Computed values

CoNiCu in P3m1 / DFT-r2SCAN / net magnetic moment 0.82 μB/atom
Co4 Ir1 Pd1 Pt2 in P2/c, 2 + 2 superlattice / DFT-PBEsol / net magnetic moment 1.06 μB/atom
ordered InP$_{0.5}$Sb$_{0.25}$As$_{0.25}$ in P-4m2, 1 + 1 superlattice / DFT-PBEsol / formation energy -0.14 eV/atom
PdNiGeSi in Pmm2 / DFT (LDA) / density of states within about 0.4 eV of the Fermi level 0.315 states/eV per atom
C1 Ru3 Zr1 in Pm-3m / DFT-PBEsol (remark: doubtful: it includes the strain energy of another functional's geometry) / formation energy -0.36 eV/atom
Cd2ZnN2 in I4/mmm / DFT-PBEsol / lattice constant a 3.377 Å / lattice constant c 12.69 Å / density 7.303 g/cm³ / mean distance to the nearest neighbour 2.064 Å / mean distance from Zn to its 2 nearest neighbours 1.839 Å
InTe (indium monotelluride), ultrathin sheet, two layers, parallel, Te over Te / PET-OMat-S+D3(BJ) (machine-learned potential) / binding energy of the two layers 0.172 J/m²
Bi1 Ni2 Sn1 in P-3m1, 2 + 2 superlattice / DFT-PBEsol / formation energy -0.17 eV/atom
MoSTe, sheet / PBE+D3(BJ) / formation energy -0.47 eV/atom
ordered Cd$_{0.25}$Mg$_{0.25}$Zn$_{0.5}$Se$_{0.5}$S$_{0.5}$ in P3m1, 2 + 2 superlattice / revPBE / formation energy -0.84 eV/atom
YTaO4 in P21 / PW91 / theoretical band gap 3.14 eV; vs expt.: YTaO4 (phase not stated): optical gap 5.0 eV (luminescence excitation spectrum)
Mo1 Se1 Te1, ultrathin sheet, two layers, turned 180°, Te over a hollow / DFT-r2SCAN (remark: doubtful) / ionization energy 5.72 eV
ordered HfNI$_{0.5}$Br$_{0.5}$, ultrathin sheet, two layers, turned 180°, I over Hf / DFT (LDA) (remark: doubtful) / electron affinity 5.01 eV
Ge1 Sb1 Sc1 Se4, ultrathin sheet / PBE+D3(BJ) / formation energy -0.42 eV/atom
ThNBr in P4/nmm / DFT-PBEsol (remark: doubtful: it relaxed to a cell whose proportions differ from the given one's by over 8%) / formation energy -2.10 eV/atom
GeSb$_{2}$Te$_{4}$ (GST124), ultrathin sheet, two layers, parallel, Te over a deeper Te / rev-vdW-DF2 (remark: doubtful) / work function 4.41 eV
ordered Mg$_{0.5}$Cd$_{0.5}$Se$_{0.5}$S$_{0.5}$ in Pc, 2 + 2 superlattice / DFT-PBEsol (remark: doubtful) / hole mass (harmonic mean over directions) 0.765 m_e
Zn2SeS in Pmn21 / optB88-vdW / formation energy -0.78 eV/atom
Sb2 Se1 Te2, ultrathin sheet, two layers, parallel, Te over Te / PBE+D3 (remark: doubtful) / ionization energy 5.26 eV
As1 In6 P1 Sb4 in P3m1, 1 + 1 superlattice / PET-OMAD-S (machine-learned potential) / bulk modulus 46 GPa
Ag5 Cu1 Sn2 in Pmm2 / DFT-PBE / density of states within about 0.4 eV of the Fermi level 0.278 states/eV per atom
Lu1 O3 Sc1 in P3m1 / DFT-PBE / volume 12.0 Å³/atom
stannite copper manganese tin sulfide / DFT-PBE / lattice constant a 5.513 Å / lattice constant c 10.89 Å / density 4.305 g/cm³ / mean distance to the nearest neighbour 2.350 Å / mean distance from S to its 4 nearest neighbours 2.379 Å; vs expt.: a = 5.52, c = 10.812 Å (295 K, powder XRD), density 4.343 g/cm³ (tetragonal, X-ray density)
Mo2SSe3 in P3m1 / RPBE / mean electron effective mass 0.57 m_e